Calculated properties

Task: estimate the PBEsol result for In4AlP4As (I-4m2) (at 1 GPa).
Answer: calculated E_gap 0.78 eV

Measurements on unstrained TaTe4 (P4cc) find a volume of 28.89 Å³/atom (diffraction).
Q: What does HISS+SOC give for tantalum tetratelluride (P4/mcc) (-0.8% strain applied along the [001] axis)?
A: The cell volume per atom is 29.1 Å^3/atom.